First-principles data

HgMn4Te4 [I4/mmm]; DFT-r2SCAN; largest atom-resolved magnetic moment: 4.22 Bohr magnetons; μ_0M: 0.00 T; energy of the lowest non-ferromagnetic order relative to the ferromagnetic state: -323 meV per magnetic atom
tetragonal EuZnPF [P4/nmm]; DFT-r2SCAN; largest atom-resolved magnetic moment: 6.70 Bohr magnetons; μ_0M: 0.00 T; energy of the lowest non-ferromagnetic order relative to the ferromagnetic state: -3 meV per magnetic atom
tetragonal LiCrCl2F2 [P-421m]; r2SCAN+U; largest atom-resolved magnetic moment: 2.44 Bohr magnetons; μ_0M: 0.00 T; energy of the lowest non-ferromagnetic order relative to the ferromagnetic state: -24 meV per magnetic atom
monoclinic Ni2(PO4)F [C2/m]; r2SCAN+U; largest atom-resolved magnetic moment: 1.73 Bohr magnetons; μ_0M: 0.00 T; energy of the lowest non-ferromagnetic order relative to the ferromagnetic state: -7 meV per magnetic atom
monoclinic CdMnI4 [Cm]; r2SCAN+rVV10 (remark: the magnetic order is undecided); largest atom-resolved magnetic moment: 4.53 Bohr magnetons; μ_0M: 0.08 T; energy of the lowest non-ferromagnetic order relative to the ferromagnetic state: -17 meV per magnetic atom
wurtzite manganese(II) telluride; r2SCAN+rVV10; largest atom-resolved magnetic moment: 4.34 Bohr magnetons; μ_0M: 0.00 T; energy of the lowest non-ferromagnetic order relative to the ferromagnetic state: -100.3 meV per magnetic atom; vs experimental value: MnTe (NiAs type, P63/mmc): ordered moment = 5 μB (for Mn)
Cu2FeSnSe4 [I-42m]; DFT-PBE; largest atom-resolved magnetic moment: 3.04 Bohr magnetons; μ_0M: 0.00 T; abs(P(E_F)): 0.0 %; energy of the lowest non-ferromagnetic order relative to the ferromagnetic state: -28 meV per magnetic atom
tetragonal U5N4Te3 [P4/mmm]; DFT-PBE; largest atom-resolved magnetic moment: 3.00 Bohr magnetons; μ_0M: 0.57 T; abs(P(E_F)): 98 %; energy of the lowest non-ferromagnetic order relative to the ferromagnetic state: 17 meV per magnetic atom
CoZr4N4 [P3m1]; DFT-r2SCAN (remark: the magnetic order is undecided); largest atom-resolved magnetic moment: 1.85 Bohr magnetons; μ_0M: 0.21 T; abs(P(E_F)): 0.0 %; energy of the lowest non-ferromagnetic order relative to the ferromagnetic state: 3 meV per magnetic atom
NaMnO2 [C2/m]; r2SCAN+U+rVV10; largest atom-resolved magnetic moment: 3.30 Bohr magnetons; μ_0M: 0.00 T; energy of the lowest non-ferromagnetic order relative to the ferromagnetic state: -47 meV per magnetic atom; vs experimental value: NaMnO2 (P-1): ordered moment = 2.92 μB (for Mn, neutron powder diffraction)
CrRhTe2 [P-3m1]; DFT-r2SCAN; largest atom-resolved magnetic moment: 3.72 Bohr magnetons; μ_0M: 0.00 T; abs(P(E_F)): 0.0 %; energy of the lowest non-ferromagnetic order relative to the ferromagnetic state: -16 meV per magnetic atom
orthorhombic KScCl3 [Pnma]; DFT-r2SCAN (remark: the magnetic order is undecided); largest atom-resolved magnetic moment: 0.67 Bohr magnetons; μ_0M: 0.09 T; abs(P(E_F)): 100 %; energy of the lowest non-ferromagnetic order relative to the ferromagnetic state: 0.8 meV per magnetic atom
tetragonal KMnCrF6 [P4/nmm]; DFT-PBE; largest atom-resolved magnetic moment: 4.02 Bohr magnetons; μ_0M: 0.69 T; energy of the lowest non-ferromagnetic order relative to the ferromagnetic state: 1 meV per magnetic atom
OsO2 [P21/c]; DFT-r2SCAN; largest atom-resolved magnetic moment: 0.63 Bohr magnetons; μ_0M: 0.00 T; abs(P(E_F)): 0.0 %; energy of the lowest non-ferromagnetic order relative to the ferromagnetic state: -48 meV per magnetic atom
cubic NaCu3Mg4O12 [Im-3]; DFT-r2SCAN; largest atom-resolved magnetic moment: 0.44 Bohr magnetons; μ_0M: 0.33 T; energy of the lowest non-ferromagnetic order relative to the ferromagnetic state: 5 meV per magnetic atom
tetragonal Mn3SiN4 [I-4m2]; DFT-r2SCAN; largest atom-resolved magnetic moment: 3.06 Bohr magnetons; μ_0M: 0.00 T; abs(P(E_F)): 0.0 %; energy of the lowest non-ferromagnetic order relative to the ferromagnetic state: -121 meV per magnetic atom